C40 niobium disilicide; r2SCAN+rVV10; V/N 14.5 Å³ per atom; vs experiment: volume 14.60 Å³/atom (diffraction)
KErTe2 (potassium erbium telluride) (space group R-3m); r2SCAN+rVV10; D_calc 5.60 g/cm³; E_hull (compound itself excluded from the hull) -156 meV/atom
orthorhombic gadolinium nickelate(112) surface, slab: large; r²SCAN; energy of adsorption of H2O (r²SCAN meta-GGA) -0.91 eV; energy of adsorption of NH3 (r²SCAN meta-GGA) -1.18 eV; r²SCAN relative adsorption energy ΔΔE_ads(H2O − NH3) 0.274 eV
intermetallic KMg3Al8 (space group P3m1); r²SCAN; D_calc 2.29 g/cm³; E_hull (compound itself excluded from the hull) 87 meV/atom; cohesive energy 2.82 eV/atom; total density of states (TDOS) at EF 0.43 per eV per atom
Y15Ag16RhSe32 (yttrium silver rhodium selenide) (space group P1), (11-1) surface; r²SCAN; surface energy σ 0.55 J/m^2
KSrFe4As4 (potassium strontium iron arsenide) (space group P4/mmm); r²SCAN; D_calc 5.19 g/cm³; E_hull (compound itself excluded from the hull) 22 meV/atom; cohesive energy 3.78 eV/atom; total density of states (TDOS) at EF 0.57 per eV per atom
Ba2PdO3 (space group Immm), (001) surface; HSE06, as a correction to r2SCAN+rVV10; HSE06 ionization potential of the most stable surface 3.25 eV; electron affinity χ calculated with HSE06 1.57 eV
Ni8ZnSi2 (nickel zinc silicide) (space group C2/m); r²SCAN; modulus of elasticity in shear 67 GPa; tensile modulus 181 GPa
intermetallic Ca3Pt8Hg(10-14) surface (space group R3m); r2SCAN+rVV10; surface energy σ 1.69 J/m^2
SbSe2(31-2) surface (space group C2/m); r2SCAN+D4; surface energy σ 0.34 J/m^2
TeSe5 (space group C2); r2SCAN+rVV10; ΔEf -0.01 eV/atom
Sc2NiSi (scandium nickel silicide) (space group P2_1/m), (012) surface, without spin polarization; r2SCAN+rVV10; vacuum work function 3.49 eV
Tb4Se3 (terbium selenide) (space group R-3m); r2SCAN+rVV10; D_calc 8.12 g/cm³; E_hull (compound itself excluded from the hull) 28 meV/atom; total density of states (TDOS) at EF 0.37 per eV per atom
ordered GeTe0.875Se0.125 (space group R3m); G0W0 with spin-orbit coupling; theoretical bandgap energy 0.52 eV
CuGa5O8 (copper gallium oxide) (space group F-43m); r2SCAN+rVV10; D_calc 6.27 g/cm³; E_hull (compound itself excluded from the hull) 78 meV/atom; cohesive energy 4.91 eV/atom; total density of states (TDOS) at EF 0.20 per eV per atom
Cs2PbO3 (cesium lead oxide) (space group Cmcm); r²SCAN; ΔEf -1.35 eV/atom
BaSrCeBiO6 (space group P-1); r²SCAN; ΔEf -2.69 eV/atom
Ni5Al3 (space group Cmmm), (221) surface, no spin; r²SCAN; surface energy σ 1.95 J/m^2
intermetallic Hf3Nb2Ga3 (space group P6_3/mcm); r²SCAN (remark: +1.70 eV and +2.86 eV on other faces); r2SCAN-calculated ΔΔE_ads(H − N) 2.15 eV
ordered Hf0.75Ti0.25N (space group R-3m), dilute limit of Re doping; r²SCAN; ΔH_sol(Re) 2.46 eV; enthalpy of solution of Re at saturation 2.49 eV; lattice volume change per dissolved rhenium atom -2.8 Å^3
Sc2RhGa (space group Fm-3m), (311) surface; r2SCAN+rVV10; vacuum work function 3.52 eV
Ba2BiInO6 (barium bismuth indium oxide) (space group Fm-3m), (210) surface; r²SCAN; surface energy σ 1.19 J/m^2
ErZnAsSe (space group P4/nmm), (001) surface; r²SCAN; vacuum work function 3.45 eV
CaHg3Se4 (space group P-43m); r2SCAN+rVV10; ΔEf -0.64 eV/atom
Ta2Cr2C3 (space group C2/m), (31-1) surface; r²SCAN (remark: on (31−1), with the saddle 0.23 eV below the gas); r2SCAN H2O(g) dissociative chemisorption barrier 0.00 eV
Bi3AsSe3 (space group P2_1/m); HSE; theoretical Eg (direct) 0.84 eV; bandgap calculated with spin–orbit coupling (SOC) 0.24 eV
Tl2SrTe2 (thallium strontium telluride) (space group R-3m); r2SCAN+rVV10; net magnetization 0.00 μB/atom
CdIn2GeN4 (space group Pmn21); r²SCAN; D_calc 6.81 g/cm³; E_hull (compound itself excluded from the hull) -3 meV/atom; cohesive energy 3.72 eV/atom
CsCeS2 (cesium cerium sulfide) (space group R-3m); r²SCAN; modulus of elasticity in shear 22 GPa; tensile modulus 56 GPa
Lu3SbO7 (space group Cmcm); G0W0 from r2SCAN; theoretical G₀W₀ quasiparticle band gap 5.17 eV
Mo24IrSi7 (space group Im-3); r²SCAN; net magnetization 0.00 μB/atom
Cu2SnSeS2(010) surface (space group Cc); the study of adsorption in HSE06 (starting from r2SCAN's structures) (remark: at this coverage); HSE06 ΔE_ads(S) 0.98 eV